Computed values

Crystal & Space group & Case & Method & Remark & Result & observed \\
\hline
ZrTaCN & P3m1 & - & PET-OMat-S (machine-learned potential) & - & bulk modulus K 257 GPa & - \\
AlB2-type B$_{2}$Mg & P6/mmm, #191 & -1.5% [11-20] uniaxial strain & r2SCAN meta-GGA & - & electronic density of states near the Fermi level (within about 0.2 eV) 0.214 states/eV per atom; avg. Fermi velocity v$_{F}$ 8.873 10⁵ m/s; intraband plasma frequency ω$_{p}$ (isotropic average) 7.127 eV; direction-averaged resistivity scaling figure of merit (ρ$_{0λ}$) 9.219 10⁻¹⁶ Ω m²; E$_{strain}$ 2.877 meV atom⁻¹; uniaxial stress (+ tensile, − compressive) -6.635 GPa & unstrained B2Mg (P6/mmm): plasma energy 6.3 eV (in the basal plane, 295 K, ellipsometry and reflectivity) \\
NbRuAgAl & I-4m2 & - & PET-OMat-S (machine-learned potential) & - & heat of formation -0.01 eV/atom & - \\
Ag2CuAl & I-4m2 & - & r2SCAN meta-GGA & - & intraband plasma frequency ω$_{p}$ (isotropic average) 8.446 eV; Drude plasma frequency for light polarized in the basal plane 8.834 eV; free-carrier plasma energy in the c direction 7.611 eV; direction-averaged resistivity scaling figure of merit (ρ$_{0λ}$) 8.520 10⁻¹⁶ Ω m²; basal-plane ρλ 7.906 10⁻¹⁶ Ω m²; c-axis resistivity scaling figure of merit (ρ$_{0λ}$) 10.09 10⁻¹⁶ Ω m² & - \\
cubic Rb$_{2}$S & - & - & GGA-PBE & - & cell volume per atom 40.1 Å^3/atom & volume 37.31 Å³/atom (diffraction) \\
scheelite-type NaO$_{4}$Re & - & - & GGA-PBEsol & - & mass per unit volume 5.427 g/cm^3; lattice parameter along the a axis 5.381 Å & density 5.39 g/cm³, a = 5.362, c = 11.718 Å (scheelite) \\
defect chalcopyrite Ga$_{2}$Se$_{4}$Zn & I-4, #82 & - & PET-OMAD-S (machine-learned potential) & - & heat of formation -0.62 eV/atom & - \\
elpasolite F$_{6}$InNaRb$_{2}$ & - & cell parameters taken from Cs$_{2}$NaInF$_{6}$ & HSE06@PBE & - & calculated lowest direct bandgap 7.501 eV & - \\
zinc-blende SZn & - & under an applied pressure of 4.5 GPa & HSE06@PBE & - & calculated band gap E$_{g}$ 3.67 eV & SZn (β, F-43m) at ambient pressure: band gap 3.54 eV (300 K) \\
IrLaSi$_{3}$ & I4mm, #107 & - & r2SCAN+rVV10 & doubtful: it includes the strain energy of another functional's geometry & heat of formation -0.91 eV/atom & - \\
Ti2CN & P4/mmm & - & DFT-LDA & - & bulk modulus K 303 GPa & - \\
AuGa$_{2}$ & Fm-3m, #225 & - & GGA-PBE & - & electronic density of states near the Fermi level (within about 0.2 eV) 0.328 states/eV per atom; avg. Fermi velocity v$_{F}$ 11.13 10⁵ m/s; G$_{Hill}$ 16.23 GPa; VRH Young's modulus 45.17 GPa; elastic stiffness constant C$_{11}$ 83.62 GPa; elastic stiffness constant C$_{12}$ 62.70 GPa & - \\
CdCl2-type CdBr2 & R-3m & - & PBE+D3(BJ) & - & calculated band gap E$_{g}$ 2.72 eV & band gap 4.5 eV \\
Mo$_{2}$NbW & Fm-3m, #225 & - & WC & - & electronic density of states near the Fermi level (within about 0.2 eV) 0.493 states/eV per atom; avg. Fermi velocity v$_{F}$ 6.931 10⁵ m/s & - \\
Al$_{2}$As$_{3}$B & P3m1, #156 & sheared by +3.6% between the [1-100] and [0001] axes & HSE06@PBE & - & calculated lowest direct bandgap 1.119 eV & - \\
AlB2-type B$_{2}$Zr & - & under biaxial strain of +0.5% in the (10-10) plane & MACE-MPA-0 (machine-learned potential) & - & cell volume per atom 10.5 Å^3/atom & unstrained B2Zr (P6/mmm): volume 10.18 Å³/atom (diffraction) \\
α-Sn & - & under an applied pressure of 4 GPa & GGA-PBEsol & - & electronic density of states near the Fermi level (within about 0.2 eV) 0.038 states/eV per atom; G$_{Hill}$ 22.53 GPa; VRH Young's modulus 60.13 GPa; elastic stiffness constant C$_{11}$ 81.13 GPa; elastic stiffness constant C$_{12}$ 50.29 GPa; elastic stiffness constant C$_{44}$ 29.05 GPa & Sn (Fd-3m) at ambient pressure: C12 29.3 GPa (inelastic neutron scattering), C44 36.2 GPa (semiconducting form); Sn (I41/amd) at ambient pressure: Young's modulus 44.3 GPa (tensile); Sn (body-centred tetragonal, I41/amd) at ambient pressure: shear modulus 19 GPa; Sn (cubic, Fd-3m) at ambient pressure: C11 69 GPa (single crystal) \\
α-GeTe & R3m & - & GGA-PBEsol & - & G$_{Hill}$ 33.41 GPa; VRH Young's modulus 79.96 GPa; elastic stiffness constant C$_{11}$ 106.6 GPa; elastic stiffness constant C$_{12}$ 18.14 GPa; elastic stiffness constant C$_{13}$ 25.62 GPa & shear modulus 20 GPa (resonant ultrasound spectroscopy at room temperature), Young's modulus 50.9 GPa (resonant ultrasound spectroscopy at room temperature) \\
PW & P6$_{3}$/mmc, #194 & - & PET-MAD-S 1.6 (machine-learned potential) & - & cell volume per atom 14.5 Å^3/atom & PW (Pnma): volume 14.39 Å³/atom (diffraction) \\
ordered Hg$_{0.5}$Zn$_{0.5}$Se & P3m1, #156 & - & GGA-PBEsol & - & cell volume per atom 25.6 Å^3/atom & - \\
Al$_{5}$TaTi$_{2}$ & P4/mmm, #123 & - & PET-OMAD-S (machine-learned potential) & - & cell volume per atom 15.7 Å^3/atom & - \\
Hf3TiN4 & P-6m2 & - & GGA-PBEsol & - & electronic density of states near the Fermi level (within about 0.2 eV) 0.273 states/eV per atom & - \\
rock-salt ClNa & - & cell parameters taken from AgCl & GGA-PBEsol & - & calculated band gap E$_{g}$ 5.34 eV & unstrained ClNa (ClNa type, Fm-3m): band gap 8.5 eV \\
fcc Ca & Fm-3m, #225 & under biaxial strain of -1% in the (111) plane & GGA-PBEsol & - & cell volume per atom 40.0 Å^3/atom & unstrained Ca (Fm-3m): volume 43.34 Å³/atom (diffraction) \\